Calculated properties

When HfTa₃Pd₂Sb₆ [No. 42] is calculated with PET-MAD-S 1.6 (machine-learned potential), the volume per atom is 21 Å³ per atom.
We ran MS1 on W₃B₂ [No. 127] and found that its volume per atom is 11 Å³ per atom.
We ran LDA on ZnTi [No. 129] and found that its volume per atom is 14 Å³ per atom.
When CaZnGeSe₄ [No. 82] is calculated with LDA, the volume per atom is 25 Å³ per atom.
We ran r²SCAN on Ti₃Ge [No. 221] and found that its volume per atom is 16 Å³ per atom.
We ran r2SCAN+SOC on β-HfMo2O8 [C2/c] and found that its volume per atom is 13 Å³ per atom.
When ScCuS₂ [No. 156] is calculated with HSE, the volume per atom is 18 Å³ per atom. When it is measured, the volume is 18.40 Å³/atom (diffraction).
We ran r2SCAN0 on BaSr2As2 [P-3m1] and found that its volume per atom is 36 Å³ per atom.